Computed values

- copper: DFT (r2SCAN) volume per atom 11.4 A^3/atom [lab value: volume 11.81 Å³/atom (diffraction)]